compound, symmetry, case, theory, theoretical bandgap energy [eV], measured
Al3NPAs, Imm2, "uniaxial strain ∥ [010]: +1%, transverse dimensions constant", PBEsol, 0.40, -
CaMgSeS, Amm2, -, HSE06, 3.56, -
SnVHfS6, R3, -, HSE06+D3(BJ), 0.00, -
ZnCdTl2F6, P4/mmm, +2.4% isotropic strain within the (001) plane, HSE06, 5.03, -
La4RuCu, Cmmm, on the lattice of La4RuIr, HSE06, 0.00, -
L12 Rh3Nb, -, -3% isotropic strain within the (110) plane, PBEsol, 0.00, -
In4Sn2TeS, I-4, -, LDA (VWN), 0.00, -
NbTaS3Te, P3m1, -, HSE06+D3(BJ), 0.00, -
Al2Ni2Co4NbTi3, Cm, -, LDA, 0.00, -
CsAgPdO2, C2/m, on the lattice of CsKPdO2, HISS, 1.21, -
anticotunnite Mg2Ge, -, -, HSE06, 0.00, "Mg2Ge (antifluorite, Fm-3m): band gap = 0.54 eV (298 K, indirect)"
Ge2S3Se, Pm, "+2% biaxial strain in the (100) plane, other dimensions held", HSE06, 0.93, -
Ti2ZrSe6, R-3, +4.5% isotropic strain within the (0001) plane, HSE12s, 0.57, -
RhSrAs, P6_3/mmc, -, LDA, 0.00, -
PtNiNb, C2/c, "(001) biaxial strain, ε∥ = +4.5%, ε⊥ = 0", v2-sregTM, 0.00, -
TiO2, R3m, at the lattice parameters of MoO2, MS2, 1.14, "unstrained TiO2 (phase not stated): band gap = 3.03 eV (0 K, direct)"
ZnTe, P3m1, -, PBEsol+D3, 1.15, ZnTe (F-43m): band gap = 2.26 eV
LiKI2, Cmcm, -, LDA, 3.86, -
PtNb2Hf, P4_2/mmc, -, PBEsol+DMFT, 0.00, -
LuPd2Ga2, I4/mmm, on the lattice of LuPd2Si2, PBEsol, 0.00, -
PtRh2Hf, P4/mmm, -, HSE12, 0.00, -
Al2SSe2, I4_1md, -, HSE06, 3.60, -
Pt4Rh3Ru, P4/mmm, -, HSE12, 0.00, -
PdS2Cl6, P-1, under 4 GPa, HSE06+D3, 2.62, -